Simulation summary

Crystal; Symmetry; Case; Theory; Remark; Result; measured
BaMg₂Cu₂; I4/mmm; -; GGA-PBEsol; -; electronic density of states near the Fermi level (within about 0.2 eV) 0.575 states/eV per atom; -
GeSi3; Cc; -; r²SCAN; -; "shortest Si–neighbor distance in the first coordination shell 2.317 Å; longest Si–neighbour distance in the first coordination sphere 2.446 Å"; -
ZrSn₃S₇Se; P3m1; -; rVV10; -; formation energy per atom -0.77 eV atom⁻¹; -
BaGeAs₂O₈; C2/m; -; r²SCAN; -; volume per atom 14.0 Å³ per atom; -
Co2Ni3Ag; P4/mmm; -0.75% biaxial strain in the (001) plane; SevenNet-0 (machine-learned potential); -; lowest q = 0 optical phonon frequency ν_opt (minus sign if imaginary) 64.61 1/cm; -
CdSiN₂; R-3m; -; GGA-PBEsol; -; volume per atom 15.0 Å³ per atom; -
Cd₃Sn₂SeTe₄; I4mm; -; r²SCAN; without LO-TO splitting; highest Γ-point phonon frequency 151 1/cm; -
BaCu₃O₄; Cmmm; -; r²SCAN; -; "length of lattice vector a 5.508 Å; lattice parameter b 10.97 Å; unit-cell parameter c 3.954 Å; volumetric mass density 5.447 g/cc; mean NN distance 2.029 Å"; a = 5.54, b = 10.97, c = 3.94 Å (diffraction, on the paper's own axes)
BaNiAs₂; Cmcm; -; r²SCAN; -; formation energy per atom -0.81 eV atom⁻¹; -
HfNbMoN₃; P312; -; PET-OMat-S (machine-learned potential); -; formation energy per atom -0.97 eV atom⁻¹; -
WNi2; P6/mmm; -; EAM (force field); -; "VRH shear modulus G 65.04 GPa; aggregate Young's modulus Y (VRH) 173.5 GPa; C11 269.8 GPa; C12 122.5 GPa; C13 103.8 GPa; C33 377.7 GPa"; -
LaCuSeTe; R-3m; -; GW (G0W0 from r2SCAN); -; calculated E_gap 1.08 eV; -
HfTiAg; P4/nmm; -; HSE; -; volume per atom 18.8 Å³ per atom; -
VZrTaO₆; P4₂nm; -; HSE; -; calculated E_gap 2.86 eV; -
CoNi2; I4/mmm; -; EAM (force field); without LO-TO splitting; highest Γ-point phonon frequency 264 1/cm; -
AgNi₂Ga; P4/mmm; -; r²SCAN; -; volume per atom 12.8 Å³ per atom; -
VRuAgZn; F-43m; -; MACE-MPA-0 (machine-learned potential); without LO-TO splitting; highest Γ-point phonon frequency 179 1/cm; -
CdO; Fm-3m; -2.4% uniaxial strain along [001], other dimensions held; HSE; -; calculated E_gap 0.89 eV; unstrained CdO (Fm-3m): band gap = 0.8 eV
chalcopyrite MgSiP₂; -; -; AM05; -; volume per atom 20.8 Å³ per atom; volume = 20.65 Å³/atom (diffraction)
KCdSb; P6₃/mmc; -; r²SCAN; -; volume per atom 34.6 Å³ per atom; -
Cs2CaMgBi2; P-4m2; -; GGA-PBEsol; -; volume per atom 40.3 Å³ per atom; -
Pd4Cu3; R3; -; r²SCAN; -; lowest q = 0 optical phonon frequency ν_opt (minus sign if imaginary) 104.8 1/cm; -
PdAlO₂; R-3m; -; SevenNet-0 (machine-learned potential); -; volume per atom 10.8 Å³ per atom; -
BaInBi; P3m1; -; GGA-PBEsol; doubtful; "orientationally averaged electronic relative permittivity εr,∞ 31.23; zero-frequency electronic refractive index (directional average) 5.588"; -